{"compound": "Ga7Sn3", "space_group": "No. 12", "method": "PBEsol", "cell volume per atom [Å^3/atom]": 20.7}
{"compound": "MgCdO2", "space_group": "No. 160", "system": "+2.4% equibiaxial strain in (0001)", "method": "r2SCAN", "cell volume per atom [Å^3/atom]": 14.4}
{"compound": "Pd2AuIn3", "space_group": "No. 164", "method": "PBEsol", "cell volume per atom [Å^3/atom]": 17.9}
{"compound": "L12 NbRu3", "space_group": "Pm-3m", "system": "+1% uniaxial strain along [001]", "method": "r2SCAN", "cell volume per atom [Å^3/atom]": 14.5}
{"compound": "NbPt3", "space_group": "No. 123", "method": "PBEsol", "cell volume per atom [Å^3/atom]": 15.4, "observed": "NbPt3 (P21/m): volume 15.35 Å³/atom (diffraction)"}
{"compound": "MgCu2In2S5", "space_group": "Cm", "method": "HSE03", "cell volume per atom [Å^3/atom]": 21.8}
{"compound": "Ca2MoO5", "space_group": "No. 5", "system": "pressurized to 3 GPa", "method": "PET-OMAD-S (machine-learned potential)", "cell volume per atom [Å^3/atom]": 14.3}
{"compound": "InGe2", "space_group": "No. 12", "method": "PBEsol", "cell volume per atom [Å^3/atom]": 20.8}
{"compound": "CdGaSbS", "space_group": "R3m", "method": "PET-MAD-S 1.6 (machine-learned potential)", "cell volume per atom [Å^3/atom]": 27.2}
{"compound": "BaS2 (barium disulfide)", "space_group": "No. 71", "method": "PBEsol", "cell volume per atom [Å^3/atom]": 29.3, "observed": "BaS2 (C2/c): volume 29.04 Å³/atom (diffraction)"}
{"compound": "Hg5S4Te", "space_group": "No. 82", "method": "Stillinger-Weber (force field)", "cell volume per atom [Å^3/atom]": 26.6}
{"compound": "InMnVBr6", "space_group": "No. 149", "method": "HISS", "cell volume per atom [Å^3/atom]": 28.2}
{"compound": "ZrNiP", "space_group": "No. 187", "method": "PBEsol", "cell volume per atom [Å^3/atom]": 14.4}
{"compound": "rock-salt TaC", "space_group": "Fm-3m", "system": "+1.5% uniaxial strain along [111]", "method": "LDA", "cell volume per atom [Å^3/atom]": 10.8, "observed": "unstrained TaC (Fm-3m): volume 11.04 Å³/atom (diffraction)"}
{"compound": "W2MoGeC4", "space_group": "No. 156", "system": "+1% equibiaxial strain in (11-20)", "method": "HSE06", "cell volume per atom [Å^3/atom]": 12.5}
{"compound": "YNiAuZn", "space_group": "No. 160", "system": "+2.25% equibiaxial strain in (0001)", "method": "SevenNet-l3i5 (machine-learned potential)", "cell volume per atom [Å^3/atom]": 18.9}
{"compound": "Al4Sb3As", "space_group": "No. 215", "method": "r2SCAN", "cell volume per atom [Å^3/atom]": 27.7}
{"compound": "ZnWS4", "space_group": "No. 13", "method": "r2SCAN+rVV10", "cell volume per atom [Å^3/atom]": 20.6}
{"compound": "HfZr3CN3", "space_group": "Pm-3m", "method": "r2SCAN", "cell volume per atom [Å^3/atom]": 12.2}
{"compound": "ZrGeO4 (zirconium germanate)", "space_group": "No. 65", "system": "-1.5% equibiaxial strain in (001)", "method": "MACE-MPA-0 (machine-learned potential)", "cell volume per atom [Å^3/atom]": 11.3, "observed": "unstrained ZrGeO4 (I41/a): volume 10.41 Å³/atom (diffraction)"}
{"compound": "TaWPt6", "space_group": "No. 187", "method": "r2SCAN", "cell volume per atom [Å^3/atom]": 15.4}
{"compound": "NH4At", "space_group": "No. 44", "system": "-1% equibiaxial strain in (001)", "method": "PET-MAD-S 1.6 (machine-learned potential)", "cell volume per atom [Å^3/atom]": 17.7}
{"compound": "GeScSbSe", "space_group": "No. 156", "method": "HSE06+D3(BJ)", "cell volume per atom [Å^3/atom]": 28.4}
{"compound": "Y2PdGa", "space_group": "No. 38", "method": "OFR2", "cell volume per atom [Å^3/atom]": 22.5}
{"compound": "PbSn5S6", "space_group": "No. 12", "method": "PET-MAD-S 1.6 (machine-learned potential)", "cell volume per atom [Å^3/atom]": 25.1}
{"compound": "Ba2SrNBi", "space_group": "No. 123", "method": "AM05", "cell volume per atom [Å^3/atom]": 31.5}
{"compound": "In2Ga2Se3Te", "space_group": "No. 8", "system": "+2% equibiaxial strain in (100)", "method": "r2SCAN+rVV10", "cell volume per atom [Å^3/atom]": 29.1}
{"compound": "Hf3Se", "space_group": "No. 63", "method": "PBEsol", "cell volume per atom [Å^3/atom]": 19.5}
{"compound": "YRh2AlGa", "space_group": "No. 42", "method": "PBEsol", "cell volume per atom [Å^3/atom]": 17.4}
{"compound": "ScNbFe4", "space_group": "No. 216", "method": "vdW-DF-cx", "cell volume per atom [Å^3/atom]": 13.1}
{"compound": "NaFeS2", "space_group": "No. 12", "method": "MS0", "remark": "not the ground state; doubtful: it relaxed to a cell whose proportions differ from the given one's by over 8%", "cell volume per atom [Å^3/atom]": 18.6, "observed": "NaFeS2 (I222): volume 22.84 Å³/atom (diffraction)"}
{"compound": "WSe3 (tungsten triselenide)", "space_group": "No. 204", "method": "Hartree-Fock", "cell volume per atom [Å^3/atom]": 24.8}